Simulation summary

## moly disulfide, two-dimensional (2D) nanosheet, uniaxially strained by +2% along a shortest lattice vector
PET-OMAD-S (machine-learned potential) results
minimum optical phonon frequency ω_min at the Γ point (imaginary modes negative): 258.6 cm^-1

## MgPb2TeO6 (Fm-3m, cubic), (001) in-plane biaxial strain of -0.5%
CHGNet 0.3.0 (machine-learned potential) results
minimum optical phonon frequency ω_min at the Γ point (imaginary modes negative): -156.6 cm^-1

## rock-salt SrO (Fm-3m), -1% uniaxial strain along [001]
PBEsol results
minimum optical phonon frequency ω_min at the Γ point (imaginary modes negative): 198.6 cm^-1
mean clamped-ion dielectric constant: 3.888
experiment: unstrained SrO (Fm-3m): electronic permittivity 3.46

## SnGeO4 (Cmmm), -1.5% biaxial strain in the (010) plane
PBE results
minimum optical phonon frequency ω_min at the Γ point (imaginary modes negative): 95.43 cm^-1

## MnFe2 (P-3m1, trigonal), (0001) in-plane biaxial strain of -4.5%
PBE results
remark: doubtful: the cell isn't fully relaxed
minimum optical phonon frequency ω_min at the Γ point (imaginary modes negative): 160.0 cm^-1

## TiW2VSi4 (Pmm2, orthorhombic)
PET-MAD-S 1.6 (machine-learned potential) results
remark: doubtful: it relaxed to a cell whose proportions differ from the given one's by over 8%
minimum optical phonon frequency ω_min at the Γ point (imaginary modes negative): 77.65 cm^-1

## NiCu2 (Fm-3m, cubic)
PBE results
minimum optical phonon frequency ω_min at the Γ point (imaginary modes negative): 174.1 cm^-1

## lanthanum yttrium sulfide (P3m1, trigonal), uniaxial strain ∥ [11-20]: -0.5%
MACE-MPA-0+D3(BJ) (machine-learned potential) results
minimum optical phonon frequency ω_min at the Γ point (imaginary modes negative): 73.81 cm^-1

## BaSnHf2O6 (P4/mmm)
PBEsol results
minimum optical phonon frequency ω_min at the Γ point (imaginary modes negative): -131.7 cm^-1

## Hg5Se4Te (I-4m2, tetragonal), uniaxial strain ∥ [001]: +2%
Stillinger-Weber (force field) results
minimum optical phonon frequency ω_min at the Γ point (imaginary modes negative): 32.74 cm^-1

## GeSi3 (C2, monoclinic), under biaxial strain of -4.5% in the (001) plane, other dimensions fixed
MACE-MPA-0 (machine-learned potential) results
minimum optical phonon frequency ω_min at the Γ point (imaginary modes negative): 64.39 cm^-1

## Ga5NP3As (Cm)
GFN1-xTB (tight binding) results
minimum optical phonon frequency ω_min at the Γ point (imaginary modes negative): 63.25 cm^-1

## PtPdTe2Se2 (P3m1, trigonal)
PET-MAD-S 1.6 (machine-learned potential) results
minimum optical phonon frequency ω_min at the Γ point (imaginary modes negative): 20.22 cm^-1

## TaV2 Laves phase (Fd-3m, cubic), (001) in-plane biaxial strain of +2.4%
PET-OMAD-S (machine-learned potential) results
minimum optical phonon frequency ω_min at the Γ point (imaginary modes negative): 132.6 cm^-1

## Ti2CN (P4/mmm, tetragonal), at 4 GPa
PBEsol results
minimum optical phonon frequency ω_min at the Γ point (imaginary modes negative): 301.9 cm^-1

## Ta2AsP (P-6m2, hexagonal), uniaxial strain ∥ [11-20]: +1%
PBEsol results
minimum optical phonon frequency ω_min at the Γ point (imaginary modes negative): 153.7 cm^-1

## MgZnO2 (P3m1, trigonal), (0001) in-plane biaxial strain of +1%
rigid-ion Morse (force field) results
minimum optical phonon frequency ω_min at the Γ point (imaginary modes negative): 144.5 cm^-1

## HfTi5C2N2 (C2, monoclinic)
MACE-MPA-0 (machine-learned potential) results
minimum optical phonon frequency ω_min at the Γ point (imaginary modes negative): 142.1 cm^-1

## PtS (P42/mmc), -1% biaxial strain in the (001) plane
GFN1-xTB (tight binding) results
remark: doubtful: it relaxed to a cell whose proportions differ from the given one's by over 8%
minimum optical phonon frequency ω_min at the Γ point (imaginary modes negative): 75.67 cm^-1

## RuWO5 (Amm2, orthorhombic)
CHGNet 0.3.0 (machine-learned potential) results
minimum optical phonon frequency ω_min at the Γ point (imaginary modes negative): 68.52 cm^-1

## MoP (P-6m2), -2.25% biaxial strain in the (0001) plane, other dimensions held
PBE results
minimum optical phonon frequency ω_min at the Γ point (imaginary modes negative): 419.8 cm^-1

## hafnium(IV) carbide (P63mc, hexagonal)
PET-OMat-S (machine-learned potential) results
minimum optical phonon frequency ω_min at the Γ point (imaginary modes negative): 81.82 cm^-1

## Ga2NP (P-4m2)
r²SCAN results
minimum optical phonon frequency ω_min at the Γ point (imaginary modes negative): 128.1 cm^-1

## Hf3NbO8 (I-42m, tetragonal)
revPBE results
minimum optical phonon frequency ω_min at the Γ point (imaginary modes negative): -44.90 cm^-1

## KMgLaTeO6 (F-43m, cubic)
PBE results
minimum optical phonon frequency ω_min at the Γ point (imaginary modes negative): -173.3 cm^-1

## anatase-type zirconium(IV) oxide, (001) in-plane biaxial strain of -1%
r²SCAN results
minimum optical phonon frequency ω_min at the Γ point (imaginary modes negative): 125.7 cm^-1
mean clamped-ion dielectric constant: 4.116
direction-averaged n(0): 2.029
refractive index difference ne − no: -0.042
experiment: unstrained ZrO2 (baddeleyite, P21/c): size of the birefringence 0.07 (single crystal, at 589 nm); unstrained ZrO2 (phase not stated): electronic permittivity 4.8 (refractive index squared), refractive index 2.1 (at 633 nm)

## Ga4Te2SeS (P3m1, trigonal)
MACE-MPA-0+D3(BJ) (machine-learned potential) results
minimum optical phonon frequency ω_min at the Γ point (imaginary modes negative): 21.05 cm^-1

## rubidium germanium tribromide (Pm-3m, cubic), at 2 GPa
PW91 results
minimum optical phonon frequency ω_min at the Γ point (imaginary modes negative): 38.63 cm^-1

## InAlPAs (P3m1, trigonal), (0001) in-plane biaxial strain of -0.8%
revPBE+D3(BJ) results
minimum optical phonon frequency ω_min at the Γ point (imaginary modes negative): 57.34 cm^-1

## C40 tungsten silicide
PET-OMat-S (machine-learned potential) results
minimum optical phonon frequency ω_min at the Γ point (imaginary modes negative): 137.7 cm^-1

## SnGeSi6 (R3m, rhombohedral), at 3 GPa
r²SCAN results
minimum optical phonon frequency ω_min at the Γ point (imaginary modes negative): 89.57 cm^-1

## zirconium titanate (Cmmm, orthorhombic), (100) in-plane biaxial strain of +1.6%
PBEsol results
minimum optical phonon frequency ω_min at the Γ point (imaginary modes negative): -245.8 cm^-1